DFT results

With r2SCAN+rVV10, we obtain for the (010) surface of Cs2NiPo2 [Immm] (12.6 Å film) an E$_{vac}$ − E$_F$ of 3.42 eV.
Calculations on CdIn$_4$Sn$_4$ [#8] with OFR2 yield a mean atomic volume of 25.6 Å3/atom.
Calculations on ordered Cd$_{0.5}$Zn$_{0.5}$S$_{0.5}$Se$_{0.5}$ [#31] with PBEsol+D3(BJ) yield a calculated band gap of 1.25 eV. Experiment gives Cd0.5Zn0.5S0.5Se0.5 (wurtzite, P63mc) a band gap of 2.45 eV (film, 300 K, optical transmission).
Calculations on the neutral I vacancy (site 1 of 2) in Ba$_2$I$_6$KTl [#146] (supercell of 30 atoms) with BEEF-vdW yield a calculated widest band gap in the vicinity of the Fermi level of 2.649 eV and a calculated HOMO-LUMO gap of 0.457 eV.
Calculations on HfZrBi [I4mm] with MACE-MPA-0 (machine-learned potential) yield a lowest zone-centre optic mode frequency (negative when imaginary) of 96.10 cm^-1.
With DFT-r2SCAN, we obtain for the neutral Ir vacancy in B2 IrSc [#221] (supercell of 32 atoms) (remark: doubtful: the moment doesn't fit the electron count, so bands are partly filled on this k-mesh) a total spin magnetic moment of the cell of 1.374 μ_B and a max. atomic spin moment m$_s$ of 0.054 μ_B.
Calculations on substitutional Se on the Br site in BrOTi [#59] (1/8 substitution) with DFT (LDA) (remark: doubtful: it includes the strain energy of another functional's geometry) yield a ΔE$_{sub}$ of 1.44 eV.
With rVV10, we obtain for a nanosheet of Br$_6$MnV$_2$ [#12] (2 ML) (remark: not the ground state) an IP of 4.80 eV.
With PBE0, we obtain for the neutral Mg vacancy in Ca$_3$MgO$_4$ [#47] (supercell of 32 atoms) a calculated HOMO-LUMO gap of 0.000 eV, a total spin magnetic moment of the cell of 1.999 μ_B and a max. atomic spin moment m$_s$ of 0.358 μ_B.
With DFT-HSE06, we obtain for substitutional Sc on the Hf site in Hf$_2$RhV$_3$ [#166] (1/8 substitution) (remark: doubtful: the average over energy may be far from the value at the Fermi level itself, and can even change the other way) a DOS within ~0.4 eV of E$_F$ of 0.563 states/eV per atom.
Calculations on a (11$\bar{2}$0)-oriented BGaNP surface [#156] (d$_{slab}$ = 9.5 Å) with HSE12s+SOC yield a calculated band gap of 2.08 eV.
With DFT (LDA), we obtain for a (1 0 0)-oriented AgCuMg$_4$ surface [#97] (d$_{slab}$ = 9.7 Å) an E$_{vac}$ − E$_F$ of 3.69 eV.
Calculations on a neutral interstitial C atom in Pd$_3$Rh [#221] (32-atom supercell, Pd-rich conditions) with DFT (LDA) (remark: doubtful: it includes the strain energy of another functional's geometry) yield a formation energy of 0.07 eV.
With DFT (LDA), we obtain for Ge$_3$Ir$_2$Ti$_3$ [#189] (remark: doubtful: it includes the strain energy of another functional's geometry) a formation energy per atom of -0.69 eV atom⁻¹.
With DFT-HSE06, we obtain for substitutional Ni on the Ti site in NiAs-type SeTi (1/18 substitution) a ΔE$_{sub}$ of 1.98 eV.
With DFT-HSE06, we obtain for substitutional Ta on the Nb site in NbSiY [#129] (1/8 substitution) a DOS within ~0.4 eV of E$_F$ of 0.661 states/eV per atom.
Calculations on a (1 0 0)-oriented GeLa surface [#63] (d$_{slab}$ = 11.3 Å) with HISS yield an E$_{vac}$ − E$_F$ of 3.50 eV.
Calculations on CaRhSb$_2$ [#160] with DFT-PBEsol yield a mean atomic volume of 24.0 Å3/atom.
With PET-OMat-S (machine-learned potential), we obtain for a neutral Si-on-Al antisite defect in Al$_3$La$_3$PdSi$_2$ [#157] (27-atom simulation cell, with respect to the elemental phases) a formation energy of 0.46 eV.
Calculations on a nanosheet of NbS$_5$V [#11] (2 ML) with HSE06+D3(BJ) yield a DOS within ~0.2 eV of E$_F$ of 0.177 states/eV per atom.
With r2SCAN+rVV10, we obtain for Sb substituting for Os in OsBr4 [Cmmm] (1 in 6) an a of 8.418 Å, a cell length b of 8.881 Å, a c lattice constant of 3.805 Å, a mean distance between the dopant and its 6 nearest neighbours of 2.718 Å and a volume change per atom of 2.463 %.
With DFT-PBEsol, we obtain for a (11$\bar{2}$0)-oriented IMgO$_6$Tl surface [#149] (d$_{slab}$ = 10.4 Å) a conduction band minimum below the vacuum level of 7.03 eV.
With SevenNet-l3i5 (machine-learned potential), we obtain for a (10$\bar{1}$0)-oriented C14 Cr$_2$Ti surface [#194] (d$_{slab}$ = 12.5 Å) a surface energy γ of 2.13 J m-2.
Calculations on CuIn$_2$Pd$_5$ [#55] with DFT-r2SCAN yield an a of 5.551 Å, a cell length b of 11.01 Å and a c lattice constant of 4.093 Å.